Q: What does HSE give for AlBa₃N₃ (#14)?
A: The calculated direct gap E_g^dir is 2.21 eV and the calculated electronic band gap E_g with SOC included is 2.12 eV.

Task: estimate the r2SCANh result for Ge₆Si₆PS₂₆ (#1).
Answer: ρ 2.70 g/cm³

Q: What does r²SCAN give for PdSiO₃ (#148)?
A: The ρ is 3.65 g/cm³, the decomposition energy ΔE_d (compound minus competing phases) is 128 meV/atom and the cohesive energy per atom is 5.38 eV atom⁻¹.

Task: estimate the HSE result for InGaAl2O6 (C2/c).
Answer: calculated direct gap E_g^dir 3.54 eV

Q: What does r²SCAN give for Ge5O8 (P21/c)?
A: The bulk modulus is 56 GPa.

Q: What does r²SCAN give for Ti2CN (I41/amd)?
A: The formation energy from the elements is -1.51 eV atom⁻¹.

Task: estimate the r²SCAN result for the Al₈SrNa₇O₁₅N (111) surface (#1).
Answer: surface energy per unit area 1.34 J m⁻²

Q: What does r2SCAN+U, at the ground state's structure give for Sr2AlSi2O6N (P-421m)?
A: The estimated energy separation from the Ce³⁺ 5d state to the conduction band minimum is 0.71 eV.

Task: estimate the HSE result for Sr4GeSi3O8(OH)8 (C2).
Answer: calculated energy gap 6.46 eV

Q: What does HSE give for ordered Sn₀.₁₂₅Ge₀.₁₂₅Si₀.₇₅ (#160)?
A: The calculated energy gap is 0.72 eV.

Q: What does r2SCAN+D4 give for TiP₂O₇NH₃ (#143)?
A: The bulk modulus is 37 GPa.

Q: What does GGA-PBEsol give for SnRu₃Sc₄ (#123)?
A: The formation energy from the elements is -0.56 eV atom⁻¹.

Q: What does r²SCAN give for a neutral Cu vacancy in Ni2CuAl3 (Cmmm) (Cu-rich)?
A: The defect formation energy is 0.33 eV.

Task: estimate the HSE result for SrMg5P4 (P-3m1).
Answer: magnetic moment per atom 0.00 μB per atom

Task: estimate the r²SCAN result for Li3Y7Ge2S8 (P1).
Answer: magnetic moment per atom 0.00 μB per atom

Q: What does r2SCAN+rVV10 give for SnZnF₆ (#225)?
A: The bulk modulus is 94 GPa.

Q: What does r²SCAN give for WLi₂N₂ (#194)?
A: The calculated energy gap is 0.89 eV.

Q: What does r²SCAN give for FeB₂ (#166)?
A: The maximum on-site magnetic moment is 1.59 Bohr magnetons, the spontaneous magnetization is 0.00 T, the magnitude of the spin polarisation P at the Fermi energy is 0.00 % and the FM stabilisation energy against the most favourable competing order is -7 meV per magnetic atom.

Q: What does the study of a defect (r2SCAN, against HSE06's band edges) give for substitutional beryllium on the boron site (BeB) in Na₂B₇C₂N₄H₃ (#6)?
A: The dopant formation energy at mid-gap is 1.53 eV.

Task: estimate the HSE result for Cs2Sn2W3O12 (P213).
Answer: calculated energy gap 4.72 eV

Task: estimate the r2SCAN+rVV10 result for B₃AsP₂ (#36).
Answer: magnetic moment per atom 0.00 μB per atom

Task: estimate the r2SCAN+U result for Cu₆Ge₅O₁₈C (#1).
Answer: shear modulus 27 GPa and elastic modulus (E) 71 GPa

Task: estimate the r2SCAN+rVV10 result for In₅KSb₅ (#166).
Answer: ρ 4.99 g/cm³, decomposition energy ΔE_d (compound minus competing phases) 54 meV/atom, cohesive energy per atom 2.79 eV atom⁻¹ and DOS at E_F 0.14 per eV per atom

Experimentally, MnFe2Si (Fm-3m) has a volume of 10.92 Å³/atom (diffraction).
Task: estimate the OFR2 result for MnFe₂Si (#225).
Answer: average volume per atom 10.6 Å³ per atom